First-principles data

HSE06 predicts that the H₂Cd₂O₂BrCl (112̄0) surface in No. 156 (3.7 Å thick film) has a computed lowest direct bandgap of 4.811 eV.
PW91 predicts that the Ga₂AlP₂As (112̄0) surface in No. 156 (3.9 Å thick film) has a computed lowest direct bandgap of 2.071 eV.
GGA-PBE predicts that Ru2GeSi in P21 (remark: doubtful: the gap is so narrow that the bands may be crossed or inverted) has a computed lowest direct bandgap of 0.287 eV. Experimentally, RuSi0.5Ge0.5 (alloy, P213) has a band gap of 0.2 eV (electrical transport).
HSE06 gives the titanium dioxide (010) surface in No. 62 (9.2 Å thick film) a computed lowest direct bandgap of 4.778 eV. In the lab, bulk TiO2 (anatase, I41/amd) shows a smallest direct gap of 3.5 eV.
LAK gives the rock salt lead(II) sulfide (001) surface (14.8 Å thick film) a computed lowest direct bandgap of 1.379 eV. In the lab, bulk PbS (rocksalt, Fm-3m) shows a smallest direct gap of 0.41 eV (300 K, direct).
HSE06@PBE predicts that a sheet of Tl2ClI in Amm2 (3 layers) has a computed lowest direct bandgap of 1.991 eV.
HSE06@PBE predicts that a sheet of BiSbTe3 in R3m (3 layers) has a computed lowest direct bandgap of 0.557 eV.
GGA-PBE gives the (010) surface of TaNbO5 in Cm (7.7 Å film) a computed lowest direct bandgap of 2.844 eV.